Simulation summary

GGA-PBEsol run on Cu4In3AlO8 (C2/m, No. 12), -1.5% biaxial strain in the (001) plane finished: volume = 12.6 Å³ per atom
MACE-MPA-0 (machine-learned potential) run on AlAg (R-3m, No. 166) finished: volume = 16.8 Å³ per atom
RPBE run on cubic PbTiO3 finished: volume = 12.8 Å³ per atom [expt.: PbTiO3 (P4mm): volume 12.66 Å³/atom (90 K, diffraction)]
GGA-PBE run on Sn2HfRuO6 (C2/m) finished: volume = 13.2 Å³ per atom
PET-OMat-S (machine-learned potential) run on TiMoAl4 (Amm2, No. 38), -2% biaxial strain in the (010) plane finished: volume = 15.3 Å³ per atom
GGA-PBEsol run on hexagonal V2N, +1% uniaxial strain along [11-20] finished: volume = 10.3 Å³ per atom
GGA-PBE run on Ta4NbVC4 (C2/m, No. 12) finished: volume = 12.5 Å³ per atom
GGA-PBE run on HfZr2SiO8 (Amm2, No. 38) finished: volume = 11.1 Å³ per atom